hexagonal molybdic anhydride (MoO3) in P6/mmm, no. 191 / PET-MAD-S 1.6 (machine-learned potential) / compression modulus 163 GPa
tetragonal germanium(IV) oxide (GeO2) in I4_1/amd, no. 141, (001) surface, 11.4 Å thick film / PET-OMAD-S (machine-learned potential) / surface energy 1.8 J m-2
CsGaS2-mC16 in C2/c, (001) surface, 11.0 Å film / DFT-PBE / surface energy 0.4 J m-2
monoclinic hafnium titanate (HfTiO4) in C2, no. 5, (100) surface, 7.3 Å thick film / DFT-PBE / surface energy 1.0 J m-2
tetragonal Rh2NdSi2 in I4/mmm, no. 139, (100) surface, 4.0 Å thick film / DFT-PBE / average DOS within approximately ±0.2 eV of the Fermi level 0.739 states/eV per atom
orthorhombic MoCr2O9 in Cmmm, no. 65 / TPSS (remark: doubtful) / average DOS within approximately ±0.4 eV of the Fermi level 0.343 states/eV per atom
Hg2SeS in P-4m2 / DFT-HSE06 (remark: doubtful: it includes the strain energy of another functional's geometry) / E_mix (ref. HgSe and HgS, both F-43m) 9.838 meV per atom
rhombohedral Al2CTe in R3m, no. 160, (11-20) surface, 12.7 Å thick film / DFT-PBEsol / CBM depth below vacuum 4.1 eV
monoclinic PtSnSe4 in P2/c, no. 13, 2D sheet, thickness of 2 layers / r²SCAN+rVV10 / VBM depth below vacuum 6.0 eV
tetragonal CuZrSiP in P4/nmm, no. 129 / DFT-PBEsol / length of lattice vector a 3.563 angstrom / c-axis lattice parameter 9.359 angstrom / theoretical density 5.977 g/cm^3 / mean NN distance 2.501 angstrom / minimum distance between any two atoms 2.404 angstrom [measured: a = 3.567, c = 9.446 Å]
orthorhombic InScN2 in Pmm2, no. 25, neutral Sc vacancy defect (site 1 of 3), 24-atom supercell, referenced to the pure elements / DFT-PBEsol / ΔEf 9.1 eV
trigonal InSc2N3 in P-3m1, no. 164, In-site Sn, substituted fraction x = 1/8 / PET-MAD-S 1.6 (machine-learned potential) / substitution energy 0.2 eV
orthorhombic Al4P3As in Amm2, no. 38, neutral P vacancy defect (site 1 of 2), 32-atom simulation cell / DFT-PBE / calculated largest eigenvalue gap in the neighborhood of the Fermi level 0.696 eV / calculated energy of the lowest unoccupied state relative to the highest occupied state 0.000 eV
α-stannous selenide in Pnma, no. 62, 2D sheet, thickness of 3 layers / DFT-r2SCAN / VBM depth below vacuum 4.5 eV [measured: SnSe (orthorhombic (GeS-type, Pnma)): ionisation energy 4.92 eV ((100) face, XPS secondary cut-off)]
TiSi in Cmmm / DFT-PBE / length of lattice vector a 3.657 angstrom / lattice constant b 4.181 angstrom / c-axis lattice parameter 3.811 angstrom / theoretical density 4.329 g/cm^3 / mean NN distance 2.641 angstrom / minimum distance between any two atoms 2.641 angstrom [measured: TiSi (FeB type, Pnma): density 4.34 g/cm³]
rhombohedral Ti4CN3 in R-3m, no. 166, C-site B, substituted fraction x = 1/4 / SevenNet-0 (machine-learned potential) / substitution energy 1.0 eV